First-principles data

LDA gives hexagonal ordered W0.75Mo0.25Se2 in P-6m2 (+2% uniaxial strain along [11-20]) a hole effective mass mh* harmonically averaged over directions of 0.893 m_0.

As measured, NbInO4 (P2/c) has a volume of 11.96 Å³/atom (diffraction). PBEsol gives orthorhombic NbInO4 in Cmmm a mean atomic volume of 12.3 Å3/atom.

In experiments on PbSe (Fm-3m), the volume is 28.71 Å³/atom (diffraction). r2SCAN predicts that rock-salt PbSe in Fm-3m has a mean atomic volume of 29.5 Å3/atom.

PBE gives Pb5Zr3Ti2O15 in R3m (+2.4% biaxial strain in the (0001) plane, other dimensions held) an energy difference ΔE with respect to the unstrained lattice of 13.26 meV atom⁻¹ and a half-trace of the in-plane stress tensor (compression negative) of 6.219 GPa.

PBEsol+U gives rhombohedral BiCuF4 in R-3m (remark: doubtful) a hole effective mass mh* harmonically averaged over directions of 5.373 m_0.

In the lab, SrSi2 (I41/amd) shows a formation enthalpy of -120.9 kJ/mol (298 K, Knudsen effusion mass spectrometry and weight loss). PBE predicts that hexagonal SrSi2 in P6/mmm has a heat of formation of -0.31 eV/atom.

WC gives AlZr2C MAX phase in P6_3/mmc (-1% uniaxial strain along [0001]) an electronic density of states near the Fermi level (within about 0.2 eV) of 0.348 states/eV per atom.

GFN1-xTB (tight binding) predicts that trigonal ordered Ge0.375Si0.625 in P3m1 (-1.5% biaxial strain in the (0001) plane) has an energy difference ΔE with respect to the unstrained lattice of 5.676 meV atom⁻¹ and a half-trace of the in-plane stress tensor (compression negative) of -2.701 GPa.

HSE06@PBE predicts that Sn2Pt2S7Se in P3m1 (remark: doubtful: the step to a band edge, which was taken from another method's bands, may not hold here) has a computed band-gap energy of 1.08 eV.

In experiments on LiI (P63mc), the optical gap is 6.12 eV (film, exciton spectrum). PBE0@PBE gives wurtzite LiI a computed band-gap energy of 6.15 eV.

PBE predicts that cubic TiS2 has a lowest optical-branch frequency at the BZ center (negative for an imaginary mode) of -67.53 cm^-1.

PET-OMat-S (machine-learned potential) gives hexagonal MoTiGe in P-62m an elastic tensor component C44 of 73.79 GPa, a νH of 0.333, an aggregate compressional wave velocity VP of 5.799 km s⁻¹, a shear sound speed (polycrystalline) of 2.900 km s⁻¹ and a Debye temperature from elastic constants of 385.1 K.